Calculated properties

According to PW91, a Si-for-C substitution in Zr2CSn MAX phase (1 in 8) has an electronic DOS in a window of about ±0.4 eV centered on the Fermi energy of 0.405 states/eV per atom.
At the HSE06@PBE level, MgZnF4 (P-421m) shows a calculated smallest direct gap of 7.527 eV.
According to DFT (PBEsol), the (11-20) surface of KO3Br (R3m) (8.9 Å film) has an electron affinity of 2.4 eV.
At the MACE-MPA-0 (machine-learned potential) level, a neutral La vacancy in lanthanum oxyselenide (La2O2Se) (P-3m1) (30-atom cell, from the pure elements) shows an E_form of 9.0 eV.
According to DFT (PBE), rutile-type cobalt(II) fluoride has a highest spin magnetic moment among all atomic sites of 2.590 Bohr magnetons. Experimentally, it has an ordered moment of 2.57 μB (rutile, powder, for Co, neutron diffraction).
According to RPBE, YRe2SiC (Cmcm) has an electronic DOS in a window of about ±0.4 eV centered on the Fermi energy of 0.515 states/eV per atom.
At the r2SCAN+rVV10 level, TaNb2Si6 (C222) (remark: doubtful: it includes the strain energy of another functional's geometry) shows a mixing enthalpy with respect to P6222 TaSi2 and P6222 NbSi2 of -1.200 meV/atom.
According to HSE06 hybrid DFT, a neutral Zr vacancy in HfZrSe4 (I-4m2) (30-atom cell) (remark: doubtful: the moment doesn't fit the electron count, so bands are partly filled on this k-mesh) has a calculated widest gap in the density of states around EF of 0.382 eV, a calculated gap between the highest occupied and lowest unoccupied levels of 0.000 eV, a M_tot per cell of 2.25 Bohr magnetons and a highest spin magnetic moment among all atomic sites of 0.264 Bohr magnetons.